Computed values

According to r²SCAN, Cd₁₁Hg₁₂CuO₂₄ (C2/m, #12) has a rigidity modulus of 19 GPa and a Young's modulus E of 50 GPa.

According to RPBE, the (012) ZrHfN surface (Pmn2₁, #31) (remark: on the Hf side of (012), with the saddle 2.59 eV below the gas) has a RPBE energy barrier for dissociative chemisorption of N₂(g) of 0.00 eV.

At the r²SCAN level, Sn₁₈AlHf₃₆P₁₇ (P3̄m1, #164) shows a cell volume per atom of 20.6 A^3/atom.

According to HSE06, W₄Sm₂BaO₁₆ (C2/c, #15) (remark: 4f levels left out) has a theoretical direct band gap of 5.51 eV and a theoretical fundamental gap including spin–orbit effects of 5.44 eV.

According to r2SCANh, Sc₆Bi₁₇LuO₃₆ (P1, #1) has a cell volume per atom of 15.8 A^3/atom.

According to r2SCAN+rVV10, Al₂Ag₂SeS₃ (C2, #5) has an E_f of -0.85 eV per atom.

At the HSE06 level, antiperovskite Mg₃SbN shows a theoretical direct band gap of 1.56 eV and a theoretical fundamental gap including spin–orbit effects of 1.26 eV. Experiment gives Mg3SbN (Pm-3m) a smallest direct gap of 1.3 eV (film, 295 K, optical absorption onset).

At the r²SCAN level, Ni₅YSi₃ (Pnma, #62) shows a cell volume per atom of 12.8 A^3/atom.

According to r²SCAN, Ga₂Rh₂Sr (Fddd, #70) has a cell volume per atom of 20.4 A^3/atom.

At the a fit to the RPA's screening (on r2SCAN's bands) level, GeSi₂O₆ (C2/c, #15) shows an inverse screening length of 1.35 Å⁻¹.

At the rev-vdW-DF2 level, TaZr₂Te₆ (C2/m, #12) shows a crystallographic density D_x of 7.27 g/cm3, a decomposition energy (negative if stable) of 27 meV per atom and a total density of states (TDOS) at E_F of 0.45 per eV per atom.

At the HSE06 level, Ca3N2 (Ia-3) shows a theoretical direct band gap of 2.10 eV. Experimentally, it has a band gap of 1.55 eV (α, anti-bixbyite).

At the r²SCAN level, the (021) Al₂La₅ surface (Ibam, #72) shows a surface energy γ of 0.81 J m-2.

According to r²SCAN, AlFeHf (Cmcm, #63) has a rigidity modulus of 91 GPa and a Young's modulus E of 221 GPa.

At the r2SCAN+rVV10 level, SnIn₂MgAs₄ (I4̄2m, #121) shows a cell volume per atom of 27.7 A^3/atom.

According to r²SCAN, the (112̄1) CoZr₆Sb₂ surface (P6̄2m, #189) (no spin) has a surface energy γ of 1.61 J m-2.